Calculated properties

* Li2MnGaF7 (space group Imma): PBE+U lattice constant a 7.541 Å, lattice constant b 10.56 Å, lattice constant c 7.054 Å
* BiNiO3 (space group R3c, no. 161): DFT-PBEsol lattice constant a 5.425 Å, lattice constant c 13.06 Å, density 9.445 g/cm³, mean distance to the nearest neighbour 2.022 Å, shortest distance from Bi to its first shell of neighbours 2.369 Å, longest distance from Bi to its first shell of neighbours 2.389 Å
* YHfRu2 (space group P4/mmm, no. 123): DFT-PBE lattice constant a 3.303 Å, lattice constant c 6.723 Å, density 10.63 g/cm³, mean distance to the nearest neighbour 2.841 Å, shortest distance from Y to its first shell of neighbours 2.957 Å, longest distance from Y to its first shell of neighbours 3.361 Å
* beta-Sb2Te3, under 1 GPa: PBE+D3(BJ) lattice constant a 15.04 Å, lattice constant b 4.217 Å, lattice constant c 9.473 Å, density 6.943 g/cm³, mean distance to the nearest neighbour 2.894 Å, shortest distance from Sb to its first shell of neighbours 2.885 Å; vs experimental value: Sb2Te3 (R-3m) at ambient pressure: density = 6.5 g/cm³ (300 K)
* Pb2SbVO6 (space group Amm2, no. 38): DFT-PBE lattice constant a 7.657 Å, lattice constant b 6.237 Å, lattice constant c 8.124 Å, density 5.847 g/cm³, mean distance to the nearest neighbour 1.938 Å
* ScYO3 (space group P3m1, no. 156), under 10 GPa: DFT-PBEsol lattice constant a 3.472 Å, lattice constant c 5.469 Å, density 5.290 g/cm³, mean distance to the nearest neighbour 2.124 Å; vs experimental value: ScYO3 (perovskite, Pnma) at ambient pressure: density = 4.931 g/cm³ (from unit-cell volume)
* tetrataenite (NiFe): DFT-PBEsol lattice constant a 2.466 Å, lattice constant c 3.534 Å, density 8.847 g/cm³, mean distance to the nearest neighbour 2.466 Å, shortest distance from Ni to its first shell of neighbours 2.466 Å, longest distance from Ni to its first shell of neighbours 2.483 Å; vs experimental value: a = 2.533, c = 3.582 Å (tetrataenite, X-ray diffraction); NiFe (tetrataenite, P4/mmm): density = 8.275 g/cm³ (calculated from cell)
* AlBNP (space group P3m1, no. 156): rev-vdW-DF2 lattice constant a 3.058 Å, lattice constant c 12.10 Å, density 2.806 g/cm³, mean distance to the nearest neighbour 1.914 Å
* Ca5OS4 (space group I4/mmm, no. 139): DFT-PBEsol lattice constant a 3.915 Å, lattice constant c 27.23 Å, density 2.742 g/cm³, mean distance to the nearest neighbour 2.619 Å
* Pb2HfZrO6 (space group P4/mmm, no. 123), under 8 GPa: DFT-PBE lattice constant a 4.108 Å, lattice constant c 8.217 Å, density 9.344 g/cm³, mean distance to the nearest neighbour 2.219 Å, shortest distance from O to its first shell of neighbours 2.042 Å, longest distance from O to its first shell of neighbours 2.067 Å
* Ga2AlSb3 (space group Pm), +2% uniaxial strain along [001]: DFT-r2SCAN lattice constant a 7.501 Å, lattice constant b 4.339 Å, lattice constant c 10.86 Å, density 4.995 g/cm³, mean distance to the nearest neighbour 2.667 Å, shortest distance from Sb to its first shell of neighbours 2.664 Å
* LaAlO3 (space group I4/mcm, no. 140), uniaxially strained by -1.5% along [001]: DFT-PBE lattice constant a 5.411 Å, lattice constant c 7.557 Å, density 6.421 g/cm³, mean distance to the nearest neighbour 2.032 Å, shortest distance from Al to its first shell of neighbours 1.889 Å, longest distance from Al to its first shell of neighbours 1.927 Å; vs experimental value: unstrained LaAlO3 (perovskite, R-3c): density = 6.532 g/cm³ (from unit-cell volume)
* Sr3ZrTi2O9 (space group P4/mmm, no. 123): DFT-PBE lattice constant a 4.039 Å, lattice constant c 12.02 Å, density 5.030 g/cm³, mean distance to the nearest neighbour 2.144 Å, shortest distance from O to its first shell of neighbours 1.930 Å, longest distance from O to its first shell of neighbours 2.128 Å
* L12 Pt3Mn (space group Pm-3m, no. 221), antiferromagnetic order between adjacent (001) planes: DFT-PBE lattice constant a 3.927 Å, density 17.55 g/cm³, mean distance to the nearest neighbour 2.771 Å; vs experimental value: Pt3Mn (Pm-3m): a = 3.897 Å (diffraction)
* orthorhombic perovskite SrHfO3 (space group Pnma, no. 62): DFT-PBEsol lattice constant a 5.766 Å, lattice constant b 8.114 Å, lattice constant c 5.735 Å, density 7.775 g/cm³, mean distance to the nearest neighbour 2.159 Å; vs experimental value: a = 4.069 Å (perovskite, on the paper's own axes), density = 7.6 g/cm³ (orthorhombic perovskite)
* Ba2CaMnP3 (space group Cmce): DFT-PBE lattice constant a 18.96 Å, lattice constant b 6.532 Å, lattice constant c 12.56 Å